At the GGA-PBEsol level, Rb2SrSe2O8 (space group R-3m) shows a B_0 of 38 GPa.
According to GGA-PBEsol, theta-Al2Cu has a volume of 14.5 Å³ per atom. As measured, it has a volume of 14.96 Å³/atom (diffraction).
At the r2SCAN meta-GGA level, CuAgCoBr4 (space group I-4) (remark: doubtful: two programs disagree under PBEsol) shows a conduction-band effective mass of 5.07 m₀.
At the r²SCAN+D3(BJ) level, RaMgPH (space group P3m1) ((0001) biaxial strain, ε = +0.5%) shows a lowest zone-centre optic mode frequency (negative when imaginary) of 125.4 cm⁻¹, a one-third of the trace of the high-frequency dielectric tensor of 6.720, a n_avg (long-wavelength limit, mean over directions) of 2.592 and an optical birefringence (extraordinary minus ordinary) of -0.075.